compound; symmetry; case; method; volume [Å3/atom]; lab value
Al3GaTe4; Pm-3m; -; DFT-LDA; 24.0; -
Mg2AsN3; Cmc21; -; r²SCAN; 12.0; -
RbKTe5; Cm; -; GGA-PBEsol; 36.9; -
Cr4Ru; I4/m; -; PET-OMAD-S (machine-learned potential); 11.7; -
K6OTe2; Fm-3m; -; SevenNet-l3i5 (machine-learned potential); 34.3; -
SrLaFe2O6; Fm-3m; -; r²SCAN; 11.5; -
In3AlAs2Sb2; Fmm2; -; PET-OMAD-S (machine-learned potential); 29.8; -
Ga2Te2Se; I41md; -; vdW-DF3-opt2; 34.0; -
ZrGe; Cmcm; (001)-plane biaxial strain: +1.5%; r²SCAN; 19.1; -
Hf2NbC3; P-3m1; +1.6% strain applied along the [0001] axis; GGA-PBEsol; 11.9; -
Cs2HgClBr3; Immm; (100)-plane biaxial strain: -0.5%; r²SCAN; 38.6; -
Na3HCl2; P-3m1; -; GGA-PBEsol; 19.6; -
Ti3Ge5As; C2; -; r²SCAN+SOC; 15.8; -
stannite Ag2ZnSnS4; -; -; r²SCAN+D3(BJ)+SOC; 22.5; -
TiAg2Au; I4/mmm; -; GGA-PBEsol; 16.4; -
Sc3RuGa3Ge2; P-62m; -; r²SCAN; 17.4; -
Ga3AlP2Sb2; R3m; -1.2% uniaxial strain along [11-20]; GGA-PBEsol; 24.2; -
LuCuAl; P63/mmc; -; HSE; 18.9; -
r-BN; R3m; -; DFT-LDA; 8.5; BN (F-43m): volume = 5.91 Å³/atom (diffraction)
Li; Im-3m; -2.4% strain applied along the [001] axis; r²SCAN; 21.1; unstrained Li (Im-3m): volume = 21.61 Å³/atom (293 K, diffraction)
KRbAgRhF6; F-43m; -; r²SCAN+D3(BJ); 15.9; -
Mg2HfZr7Zn2; I4mm; -; HSE; 21.9; -
Ga2AlAs3; Cmc21; -; GFN1-xTB (tight binding); 23.2; -
Zn4S3Te; Cm; -; Stillinger-Weber (force field); 22.2; -
Mg2BeS3; Cc; -; r²SCAN; 19.6; -
Zr4CuZn; P4/mmm; -; OFR2; 19.4; -
MgZrPbO5; P-1; -; GGA-PBEsol; 12.7; -
PtRhB2; I-4m2; pressurized to 4.5 GPa; OFR2; 13.0; -
K2Na2SSe; P4mm; -; r²SCAN; 27.2; -
Heusler NbRu2Al; -; -1.6% strain applied along the [001] axis; r²SCAN; 14.5; unstrained NbRu2Al (Fm-3m): volume = 14.43 Å³/atom (diffraction)
NaCl-type CaTe; -; (001)-plane biaxial strain: -3.6%; PET-OMat-S (machine-learned potential); 30.9; unstrained CaTe (Fm-3m): volume = 31.93 Å³/atom (diffraction)
KLiAl2Si2; P4mm; -; r²SCAN; 23.0; -